DFT results

Crystal & Space group & Case & measured & Functional & Remark & Result \\
\hline
HgS$_{2}$Zn & P$\bar{4}$m2, tetragonal & - & - & PBE+D4 & without LO-TO splitting & top optical phonon 299 cm⁻¹ \\
Cd$_{2}$SeTe$_{2}$Zn & P3m1, trigonal & ε$_{biax}$ = +1.5% in the (0001) plane & - & PET-OMAD-S (machine-learned potential) & - & volume 30.6 Å³ per atom \\
SnWO5 & C2 & - & - & PET-OMat-S+D3(BJ) (machine-learned potential) & - & shear modulus (Hill average) 70.11 GPa; Young's modulus (Hill average) 178.1 GPa; Poisson's ratio (Hill average) 0.270; longitudinal speed of sound in a polycrystal 5.457 km/s; transverse speed of sound in a polycrystal 3.062 km/s; elastic Debye temperature 441.5 K \\
Mg$_{3}$O$_{4}$Zn & Pm$\bar{3}$m, cubic & +2.4% strain applied along the [111] axis & - & HSE06@PBE & - & computed smallest direct gap 4.941 eV \\
O$_{4}$Sr$_{3}$V & Pm$\bar{3}$m, cubic & - & - & DFT (r2SCAN) & - & volume 15.5 Å³ per atom \\
Al$_{7}$GaN$_{8}$ & P3m1, trigonal & - & - & DFT (PBE) & doubtful: it includes the strain energy of another functional's geometry & energy of formation -1.29 eV per atom \\
FeNi & Pm$\bar{3}$m, cubic & - & - & DFT (r2SCAN) & - & energy of formation 0.04 eV per atom \\
AlN$_{4}$Sc$_{2}$Y & P2/m, monoclinic & - & - & hybrid DFT (HSE06) & - & computed band gap 1.30 eV \\
CdErHgY & F$\bar{4}$3m, cubic & - & - & DFT (PBEsol) & - & density of states within about 0.2 eV of the Fermi level 1.813 states/eV per atom; mean Fermi velocity 1.598 10⁵ m/s; spin polarisation near the Fermi level -66.09 %; largest spin moment on one atom 2.422 μB \\
ilmenite-type BiNaO$_{3}$ & - & - & optical gap 2.6 eV (at an unstated temperature) & HSE06@PBE & - & computed band gap 2.59 eV \\
Cd6S5Se & P3m1 & - & - & DFT-LDA & - & hole mass (harmonic mean over directions) 0.292 m_e \\
AgCa$_{2}$Pb & Amm2, orthorhombic & - & - & PET-MAD-S 1.6 (machine-learned potential) & - & volume 28.9 Å³ per atom \\
MoO$_{12}$W$_{3}$ & Pmm2, orthorhombic & -3% strain applied along the [010] axis & - & DFT (r2SCAN) & - & energy relative to the unstrained cell 9.219 meV/atom; uniaxial stress, positive in tension -6.959 GPa \\
Pt3NiSi4 & Pm & - & - & MACE-MPA-0 (machine-learned potential) & - & volume 14.5 Å³ per atom \\
GeHfO$_{6}$Sr$_{2}$ & Fm$\bar{3}$m, cubic & - & - & MACE-MPA-0 (machine-learned potential) & - & longitudinal speed of sound in a polycrystal 6.589 km/s; transverse speed of sound in a polycrystal 3.813 km/s; elastic Debye temperature 541.4 K \\
O$_{6}$ReScSr$_{2}$ & Fm$\bar{3}$m, cubic & ε$_{biax}$ = +2.25% in the (001) plane & - & PW91 & doubtful & net moment 0.11 μB per atom \\
CInY$_{3}$ & Pm$\bar{3}$m, cubic & - & - & optB88-vdW & without LO-TO splitting & top optical phonon 315 cm⁻¹ \\
Li$_{4}$OS$_{3}$Zr & Cmc2$_{1}$, orthorhombic & +1.6% strain applied along the [100] axis & - & DFT (PBE) & doubtful & mean electron mass 1.80 electron masses \\
GeO$_{8}$Si$_{2}$Sn & P1, triclinic & - & - & DFT-LDA & - & mean electron mass 0.55 electron masses \\
Au$_{3}$Cu$_{3}$In$_{2}$ & Amm2, orthorhombic & - & - & DFT (r2SCAN) & - & volume 16.5 Å³ per atom \\
HfSTe$_{3}$W & P3m1, trigonal & constrained to the WMoSTe$_{3}$ lattice & - & DFT (PBE) & - & density of states within about 0.2 eV of the Fermi level 0.589 states/eV per atom \\
NiPtCd2Al8 & P2/m & +0.75% biaxial strain in the (001) plane & - & DFT (PBE) & - & density of states within about 0.4 eV of the Fermi level 0.309 states/eV per atom \\
I$_{2}$K$_{2}$Na$_{2}$O & I4/mmm, tetragonal & - & - & hybrid DFT (HSE06) & - & computed band gap 2.68 eV \\
rock-salt AgCl & Fm$\bar{3}$m, cubic & - & volume 21.33 Å³/atom (diffraction) & revPBE & - & volume 23.8 Å³ per atom \\
YGa2N3 & P21/m & - & - & DFT (r2SCAN) & - & mean distance from the Ga site to its 6 nearest neighbours 2.230 Å \\
PbCdTe2 & R-3m & - & - & DFT-LDA & - & volume 29.1 Å³ per atom \\
MoS$_{4}$Zr & - & atomically thin sheet, +3.6% in-plane biaxial strain & - & DFT (PBEsol) & doubtful: the gap is so narrow that the bands may be crossed or inverted & computed smallest direct gap 0.230 eV \\
Al$_{2}$AsP & P3m1, trigonal & ε$_{biax}$ = +1.2% in the (0001) plane & - & r²SCAN+D3(BJ) & - & computed band gap 2.06 eV \\
Au$_{4}$CeSi$_{2}$ & Cmmm, orthorhombic & ε$_{biax}$ = +3% in the (100) plane & - & LDA (VWN) & - & largest spin moment on one atom 0.727 μB \\
hexagonal close-packed Li & - & - & Li (phase not stated): band gap 0 eV (a metal, no gap) & r²SCAN+D3(BJ) & - & computed band gap 0.00 eV \\
AgIn & P4/mmm, tetragonal & Cmmm starting structure & - & PBEsol+SOC & doubtful: it includes the strain energy of another functional's geometry & energy relative to the P4/mmm structure -0.18 meV/atom \\
Fe$_{2}$O$_{5}$Sb & I4$_{1}$/amd, tetragonal & - & - & CHGNet 0.3.0 (machine-learned potential) & without LO-TO splitting & top optical phonon 738 cm⁻¹ \\